Computed values

daubréelite (iron chromium sulfide), external pressure of 8 GPa by r2SCAN meta-GGA => net magnetic moment 0.3 μB per atom [experiment: FeCr2S4 (spinel, Fd-3m) at ambient pressure: saturation moment per atom = 0.214 μB]
1T-chromium disulfide by r2SCAN+rVV10 => net magnetic moment 0.7 μB per atom
Fe13Ge3 (Pm-3m) by DFT (PBE) => net magnetic moment 1.5 μB per atom
gamma′-Fe₃NiN, external pressure of 6 GPa by SCAN => net magnetic moment 1.7 μB per atom [experiment: Fe3NiN (Pm-3m) at ambient pressure: saturation moment per atom = 1.43 μB (powder)]
vanadium(III) chloride (R-3) by rSCAN => net magnetic moment 0.5 μB per atom
FeCo6Pt (P4/mmm), +0.75% biaxial strain in the (110) plane by revPBE => net magnetic moment 1.6 μB per atom
Ba₂CaOsO₆ (Fm-3m) by DFT (PBEsol) (remark: not the ground state) => net magnetic moment 0.2 μB per atom
Pb₂FeNbO₆ (P4/mmm), fixed Ba₂FeNbO₆ cell by DFT (PBEsol) => net magnetic moment 0.4 μB per atom
MnCdSeTe (P3m1) by DFT (PBE) => net magnetic moment 1.2 μB per atom
MnRuNiGe (F-43m) by DFT (PBEsol) => net magnetic moment 1.0 μB per atom
layered Li2MnO3 (C2/m), +1.5% uniaxial strain along [100], other dimensions held by DFT (PBEsol) (remark: not the ground state) => net magnetic moment 0.5 μB per atom
alpha′-CoFe, external pressure of 3 GPa by DFT-LDA => net magnetic moment 2.1 μB per atom [experiment: CoFe (CsCl type (B2), Pm-3m) at ambient pressure: saturation moment per atom = 2.35 μB (atomically ordered)]
SrTi₂HfO₆ (R32), external pressure of 6 GPa by optB88-vdW => net magnetic moment 0.1 μB per atom
Cu₂OSe (P-6m2) by DFT (PBEsol) => net magnetic moment 0.0 μB per atom
Gd₃AgSnTe₇ (P6₃) by PBE+U => net magnetic moment 0.0 μB per atom
Li₄Sc₃Mn₃O₁₂ (F222) by PBE+U => net magnetic moment 0.5 μB per atom
AlLaFe₂O₆ (R3) by r2SCAN0 => net magnetic moment 0.0 μB per atom
B2 TiCu by DFT-LDA => net magnetic moment 0.3 μB per atom
Cs₂Co₃TiF₁₂ (C2/m) by r2SCAN meta-GGA => net magnetic moment 0.2 μB per atom
nickel(II) oxide (R-3m), under biaxial strain of +2.4% in the (11-20) plane by DFT (PBEsol) => net magnetic moment 0.0 μB per atom
Mn2PtZn (P4/mmm) by WC => net magnetic moment 0.0 μB per atom
VSnS₃Se (P3m1) by PBE+D3(BJ) => net magnetic moment 0.2 μB per atom
FeCoMn₂ (F-43m), under biaxial strain of -2% in the (111) plane by DFT (PBE) => net magnetic moment 1.7 μB per atom
AgCoRhF₆ (P4₂nm) by r2SCAN meta-GGA => net magnetic moment 0.3 μB per atom